First-principles data

| compound | space group | system | functional | remark | result | experiment |
|---|---|---|---|---|---|---|
| PdCoTi4 | Cmmm | - | hybrid DFT (HSE06) | without LO-TO splitting | top optical phonon 342 cm⁻¹ | - |
| MgO2 | Pa-3 | - | TPSS | - | calculated band gap 4.20 eV | MgO2 (Pa-3): optical gap 4.41 eV (nanostructure, UV-Vis absorption) |
| NbAlBa2O6 | Fm-3m | - | DFT (PBEsol) | doubtful | mean electron mass 0.97 electron masses | - |
| InAu5 | P-62m | - | r2SCAN+SOC | - | energy of formation -0.10 eV per atom | - |
| ZnSe | - | +0.5% uniaxial strain along [110] | HSE12s | - | calculated band gap 2.60 eV | unstrained ZnSe (F-43m): band gap 2.58 eV (298 K, direct) |
| TiLi2N2 | P-3m1 | - | r2SCAN0 | - | calculated smallest direct gap 3.580 eV | - |
| ordered Ta0.2Nb0.8N | Amm2 | - | r2SCAN+SOC | - | density of states within about 0.2 eV of the Fermi level 0.062 states/eV per atom | - |
| GaLiH | R-3m | - | DFT (r2SCAN) | - | calculated smallest direct gap 0.660 eV | - |
| ZrCu2Cl6 | R3 | - | rVV10 | - | energy of formation -1.38 eV per atom | - |
| ZrSnBr6 | R-3 | - | PET-OMAD-S (machine-learned potential) | - | energy of formation -1.27 eV per atom | - |
| CaAlLaAg | P4mm | - | DFT (r2SCAN) | - | energy of formation -0.29 eV per atom | - |
| AgCaAs | F-43m | - | B1WC | - | calculated smallest direct gap 0.489 eV | - |
| Au3SF2 | Immm | +0.8% uniaxial strain along [100] | r2SCAN+D3(BJ) | - | lattice constant a 3.563 Å; lattice constant b 4.688 Å; lattice constant c 11.97 Å; density 10.98 g/cm³; mean distance to the nearest neighbour 2.269 Å; shortest distance from S to its first shell of neighbours 2.344 Å | - |
| ordered In0.2Al0.8P | R3m | - | DFT-LDA | - | volume 20.9 Å³ per atom | - |
| Zn3BeS3Se | R3m | - | PET-OMat-S+D3(BJ) (machine-learned potential) | - | energy of formation -0.85 eV per atom | - |
| TiGe3C4 | P3m1 | on the lattice of TiSi3C4 | PBEsol+DMFT | - | largest lasting moment of a d shell in the paramagnet 0.000 μB; largest instantaneous moment of a d shell 1.471 μB | - |
| GaAlNa2S4 | I-4 | - | DFT (PBEsol) | - | lowest optical phonon at the zone centre (negative if imaginary) 87.71 cm⁻¹; mean electronic relative permittivity 4.447; long-wavelength refractive index (mean over directions) 2.109; birefringence (extraordinary less ordinary index) -0.003 | - |
| La2K2SSe3 | P3m1 | - | DFT (r2SCAN) | - | static permittivity 11.9 | - |
| Au2Cs3I | Immm | -2% uniaxial strain along [001] | hybrid DFT (HSE06) | without LO-TO splitting | top optical phonon 71 cm⁻¹ | - |
| In2Ag2MgLa | P-3m1 | on the lattice of SrMgAg2In2 | hybrid DFT (HSE06) | - | density of states within about 0.2 eV of the Fermi level 0.531 states/eV per atom | - |
| tetragonal CuSrO2 | - | +1.6% biaxial strain in the (001) plane | optPBE-vdW | - | density of states within about 0.2 eV of the Fermi level 0.201 states/eV per atom; mean Fermi velocity 6.234 10⁵ m/s; energy relative to the unstrained cell 6.542 meV/atom; mean in-plane stress, positive in tension 4.848 GPa | - |
| PdCaP | P6_3/mmc | - | DFT (PBEsol) | - | density of states within about 0.2 eV of the Fermi level 0.603 states/eV per atom; shear modulus (Hill average) 35.02 GPa; Young's modulus (Hill average) 92.81 GPa; elastic constant C11 181.3 GPa; elastic constant C12 117.1 GPa; elastic constant C13 45.93 GPa | - |
| Ca3AlO | Pm-3m | - | hybrid DFT (HSE06) | - | lowest optical phonon at the zone centre (negative if imaginary) 152.4 cm⁻¹ | - |
| VB3 | R-3m | - | BLYP | - | volume 8.8 Å³ per atom | - |